DFT results

Q: What does DFT (PBE) give for cubic barium tin lead oxide (Ba2SnPbO6) [Fm-3m] (+2% biaxial strain in the (001) plane, other dimensions held) (remark: without LO-TO splitting)?
A: The ω_max(Γ) is 616 1/cm.

Task: estimate the DFT (PBEsol) result for AgCd [Pm-3m] (remark: without LO-TO splitting).
Answer: ω_max(Γ) 139 1/cm

Task: estimate the MACE-MPA-0 (machine-learned potential) result for hexagonal Ti-Mn-Fe compound TiMnFe4 [P-6m2] (remark: without LO-TO splitting).
Answer: ω_max(Γ) 281 1/cm

Q: What does SevenNet-0+D3(BJ) (machine-learned potential) give for rhombohedral zirconium ruthenium nitride (ZrRuN2) [R-3m] (+3% uniaxial strain along [11-20]) (remark: without LO-TO splitting)?
A: The ω_max(Γ) is 389 1/cm.

Q: What does DFT (PBEsol) give for cubic Ni-Sc compound NiSc [Pm-3m] (+3% biaxial strain in the (001) plane) (remark: without LO-TO splitting)?
A: The ω_max(Γ) is 190 1/cm.

Task: estimate the MACE-MPA-0 (machine-learned potential) result for rhombohedral ruthenium aluminum boride (RuAl2B6) [R-3m] (remark: without LO-TO splitting).
Answer: ω_max(Γ) 706 1/cm

Task: estimate the MACE-MPA-0 (machine-learned potential) result for tetragonal W-Fe-Co-Cu compound WFeCo3Cu3 [P-4m2] (remark: without LO-TO splitting).
Answer: ω_max(Γ) 250 1/cm

Q: What does GFN1-xTB (tight binding) give for famatinite-type Ga0.75Al0.25As (+0.5% biaxial strain in the (100) plane) (remark: without LO-TO splitting)?
A: The ω_max(Γ) is 320 1/cm.

Q: What does EAM (force field) give for B2 AgMg [Pm-3m] (+1.5% uniaxial strain along [110]) (remark: without LO-TO splitting)?
A: The ω_max(Γ) is 241 1/cm.

Task: estimate the DFT (PBEsol) result for cubic cesium silver aluminum fluoride (Cs2AgAlF6) [Fm-3m] (remark: without LO-TO splitting).
Answer: ω_max(Γ) 524 1/cm

Task: estimate the DFT (PBEsol) result for tetragonal indium selenide (InSe) [I4/mcm] (remark: without LO-TO splitting).
Answer: ω_max(Γ) 229 1/cm
In experiments on InSe (gamma (layered), R3m), the highest zone-centre phonon is 227 cm⁻¹ (Raman).

Task: estimate the MACE-MPA-0 (machine-learned potential) result for wurtzite AlSb [P63mc] (remark: without LO-TO splitting).
Answer: ω_max(Γ) 278 1/cm
In experiments on AlSb (F-43m), the highest zone-centre phonon is 319 cm⁻¹ (infrared reststrahlen reflectivity).